Our DFT code (LDA) gives TaC on ten monolayers of aluminum nitride on GaN strained by −2.2%, with indium in plane 5 of the channel (remark: planes in order from the GaN) a sheet carrier concentration of 14.8 10¹²/cm², a barrier height (mean) of 2.26 eV, a smallest buckling of any nitride plane of 0.58 Å, an electron gas depth of 10.0 Å and a subband splitting energy of 0.986 eV.

VASP (HSE06 single points, Freysoldt) predicts that Ti-doped HfO₂ (isolated dopant, Δμ(O) = −4 eV) has a thermal trap depth of the first electron of 1.90 eV, an optical trap energy of the first electron of 2.69 eV and an E_B of 0.000 eV.

r²SCAN+rVV10 predicts that PdPbO₄ (P2/c, no. 13) has a magnetic moment per atom of 0.00 μ_B/atom.

r2SCAN predicts that Rh8Cu3Sn6 (C2/m) (no spin) has a V/N of 16.1 Å3/atom.

r²SCAN+rVV10 gives YLiS₂ (R3̄m, no. 166) a magnetic moment per atom of 0.00 μ_B/atom.

r²SCAN+rVV10 predicts that AuRbS (Cmcm, no. 63) has a V/N of 28.8 Å3/atom. Experimentally, AuRbS (Cmcm) has a volume of 29.63 Å³/atom (diffraction).

r2SCAN gives a MoTiN₂(101̄0) slab (P6₃/mmc, no. 194) a surface energy σ of 1.28 J m-2.

HSE (33% exact exchange) defect energies in mass action predicts that a crystal of GaP with zinc doping of 10^16.8 per cm³, thermally annealed at 500 °C following 850 °C growth at anion share 0.25 under hydrogen at 10^−2 bar (remark: an upper limit) has a log10 of the compensating charge density in cm⁻³ of 12.